Computed values

HfTaO4 (space group P21/c) by MACE-MPA-0 (machine-learned potential) (remark: without LO-TO splitting) => highest Γ-point phonon frequency 601 cm^-1
Al2 Mn1 Pb2 Re1 (space group P4̄m2) by PET-OMat-S (machine-learned potential) => lowest zone-centre optic mode frequency (negative when imaginary) 60.97 cm^-1
Ir1 Mo3 (space group Pm3̄n), -1.2% (001) biaxial strain by PBE => calculated VBM–CBM gap 0.0 eV [measured: unstrained Ir1 Mo3 (Pm-3n): band gap = 0 eV (a metal, no gap)]
Co3 Ge1 Si2 Ti3 (space group P6̄2m), pressure: 12 GPa by PBEsol => N(E) within ~0.2 eV of EF 0.705 states/eV per atom
La4 O1 S5 (space group Cm), -1.2% (001) biaxial strain by PBE => cell volume per atom 26 Å³/atom
Li2NiAlO4 (space group C2/m), -0.75% biaxial strain in the (001) plane by PBE => N(E) within ~0.2 eV of EF 0.266 states/eV per atom, spin polarization near EF 100 %, largest atomic spin magnetic moment 0.775 μB
ordered Ga₀.₅Al₀.₅N (space group P3m1), -2% (0001) biaxial strain by PBE => a-axis lattice constant 3.109 Å, lattice parameter c 15.56 Å, density 4.769 g/cm3, mean NN distance 1.907 Å, shortest Al–X distance (X in the first shell) 1.894 Å, d_max from Al to its first coordination shell 1.904 Å
C1 Si3 (space group R3m) by PET-OMat-S (machine-learned potential) (remark: without LO-TO splitting) => highest Γ-point phonon frequency 717 cm^-1
ordered Al₁.₅Ga₀.₅S₃ (space group R3) by MACE-MPA-0 (machine-learned potential) => elastic stiffness coefficient c44 31.35 GPa, polycrystalline Poisson's ratio ν (Hill average) 0.316, longitudinal sound velocity vl (polycrystalline) 6.784 km s⁻¹, aggregate shear-wave velocity VS 3.521 km s⁻¹, Debye characteristic temperature from elastic data 448.5 K
Co2 Pd4 Si3 (space group Amm2) by PBEsol => cell volume per atom 13 Å³/atom
Mo1 N2 Ti1 (space group P6̄m2), -1% (0001) biaxial strain by PBEsol => N(E) within ~0.2 eV of EF 0.527 states/eV per atom, strain-induced change in total energy 2.672 meV/atom, avg. in-plane stress (+ = tension) -4.115 GPa
Cr3 Mn1 Si4 (space group R3), +1.6% (0001) biaxial strain by PBEsol => N(E) within ~0.2 eV of EF 0.940 states/eV per atom, spin polarization near EF 9.38 %, largest atomic spin magnetic moment 0.879 μB
TiO₂-B, +3% (001) biaxial strain by PBE => calculated VBM–CBM gap 2.8 eV [measured: TiO2 (TiO2 (B), C2/m): band gap = 3.0 eV (n-type)]
C4 Pb1 Si3 (space group P3m1) by PET-OMAD-S (machine-learned potential) => cell volume per atom 12 Å³/atom
Ga3 In2 P1 Sb4 (space group R3m) by PBE => a-axis lattice constant 4.423 Å, lattice parameter c 54.37 Å, density 5.176 g/cm3, mean NN distance 2.645 Å
Co3 Si1 Sn3 (space group Cm), +1% (001) biaxial strain by PBEsol => cell volume per atom 16 Å³/atom
ordered In₀.₅Ga₀.₅S (space group P6̄m2), +4.5% equibiaxial strain in (0001), other strain components zero by r2SCAN+rVV10 => strain-induced change in total energy 34.35 meV/atom, avg. in-plane stress (+ = tension) 4.779 GPa
Fe3 Mn3 N2 Sn2 (space group P4̄m2) by PBEsol (remark: doubtful: it includes the strain energy of another functional's geometry) => enthalpy of formation -0.2 eV per atom
Ge1 Ni2 (space group P6₃/mmc) by revTPSS => N(E) within ~0.2 eV of EF 0.608 states/eV per atom
Cu2 Sc1 (space group I4/mmm) by PBE => enthalpy of formation -0.3 eV per atom
AgHgAsS3 (space group Cc), -4.5% biaxial strain in the (001) plane by PBEsol => cell volume per atom 21 Å³/atom [measured: unstrained AgHgAsS3 (Cc): volume = 21.86 Å³/atom (diffraction)]
L10 FeNi (space group P4/mmm), under uniaxial strain of -3% in the [110] direction, other dimensions fixed by PBE => N(E) within ~0.2 eV of EF 0.615 states/eV per atom, average band velocity magnitude at EF 4.577 10⁵ m/s, spin polarization near EF -19.84 %, largest atomic spin magnetic moment 2.478 μB, strain-induced change in total energy 7.932 meV/atom, applied uniaxial stress (σ > 0 for tension) -7.694 GPa [measured: unstrained Fe0.5Ni0.5 (alloy, Fm-3m): ordered moment = 2.6 μB (for Fe, neutron diffraction and magnetometry)]
Fe3Co3Zn2C2 (space group P4mm) by PBEsol => total magnetic moment per atom 0.5 μB/atom
Sr2SbVO6 (space group Pm) by vdW-DF-C09 => N(E) within ~0.2 eV of EF 0.179 states/eV per atom, spin polarization near EF 72.34 %, largest atomic spin magnetic moment 0.655 μB
zinc-blende SiC, +1% equibiaxial strain in (001), other strain components zero by SCAN => strain-induced change in total energy 3.558 meV/atom, avg. in-plane stress (+ = tension) 5.257 GPa
Mg2Zn3S4Se (space group R3m) by PET-MAD-S 1.6+D3(BJ) (machine-learned potential) => G_VRH 26.06 GPa, E_Hill 69.17 GPa, elastic stiffness coefficient c11 104.6 GPa, elastic stiffness coefficient c12 52.06 GPa, elastic stiffness coefficient c13 42.38 GPa, elastic stiffness coefficient c33 117.7 GPa
Cd1 S3 Sn2 (space group P3̄m1) by PBE => lowest zone-centre optic mode frequency (negative when imaginary) 40.15 cm^-1
Br3 H3 Sc2 (space group R32) by SevenNet-0+D3(BJ) (machine-learned potential) (remark: without LO-TO splitting) => highest Γ-point phonon frequency 1833 cm^-1
Cl4 Ti1 (space group P2/c), -0.8% (001) biaxial strain by rev-vdW-DF2 => cell volume per atom 24 Å³/atom [measured: unstrained Cl4 Ti1 (P21/c): volume = 29.62 Å³/atom (150 K, diffraction)]
Ag1 Cr1 S2 (space group C2/m), -1.2% (001) biaxial strain by PBEsol => cell volume per atom 18 Å³/atom [measured: unstrained Ag1 Cr1 S2 (R3m): volume = 18.11 Å³/atom (diffraction)]
Hf1 N2 W1 (space group P6̄m2) by PET-OMat-S (machine-learned potential) => bulk modulus 300 GPa
Bi2 Se3 (space group Pnma), +2% (100) biaxial strain by PBE+D3(BJ) (remark: doubtful) => direction-averaged hole mass mh (harmonic mean) 0.408 m₀ [measured: unstrained Bi2 Se3 (R-3m): hole mass = 0.125 m_e]